Simulation summary

Compound & Symmetry & System & Theory & Remark & Result & experiment \\
\hline
CuAg5Sn2 & Pm & - & PET-OMat-S (machine-learned potential) & without LO-TO splitting & highest-frequency Γ mode without LO–TO splitting 147 cm-1 & - \\
CeZnIn & P63/mmc & - & HSE06 & - & calculated VBM–CBM gap 0.0 eV & - \\
SrEuHg₄Sn₄ & P4mm & - & r²SCAN & - & mean atomic volume 28 Å³ per atom & - \\
HfPd2In & P4/mmm & - & PET-OMat-S (machine-learned potential) & - & elastic stiffness coefficient c44 44.89 GPa; ν_H 0.400; aggregate compressional wave velocity V_P 3.816 km/s; transverse sound velocity v_t of the polycrystalline aggregate 1.558 km/s; Θ_D (elastic) 200.2 K & HfPd2In (Heusler, Fm-3m): Debye temperature = 243 K (ceramic, calorimetric, specific heat) \\
C₂As₄O₄Se₃ & C2/c & - & r²SCANh & - & calculated VBM–CBM gap 1.4 eV & - \\
TiFeSi₂ & Fm3̄m & - & PBEsol & - & mass per unit volume 5.327 g/cm^3; mean NN distance 2.529 Å; length of lattice vector a 5.842 Å; mean bond length between the Ti site and its 8 nearest neighbours 2.529 Å & - \\
CuGaP₂Se₆ & P3̄1c & - & evGW@r²SCAN & - & calculated minimum direct band gap 1.216 eV & - \\
MgLa2Co2 & Cmmm & +2.4% uniaxial strain along [001], other dimensions held & PBEsol & - & mean NN distance 2.685 Å; minimum distance from Mg to its nearest neighbors 3.073 Å; maximum first-shell Mg–neighbour separation r_max 3.073 Å & - \\
Mg₃As₂O₈ & Cmce & - & r²SCAN & - & mean atomic volume 11 Å³ per atom & - \\
BaZrSn2O6 & P4mm & - & r²SCANh & - & calculated VBM–CBM gap 3.8 eV & - \\
Ge & P43212 & - & HSE06 & - & calculated VBM–CBM gap 1.0 eV & - \\
CaCo₂Ge₂ & I4/mmm & on the lattice of CaCo2Sn2 & r²SCAN & - & net magnetic moment μ 0.3 μ_B/atom & - \\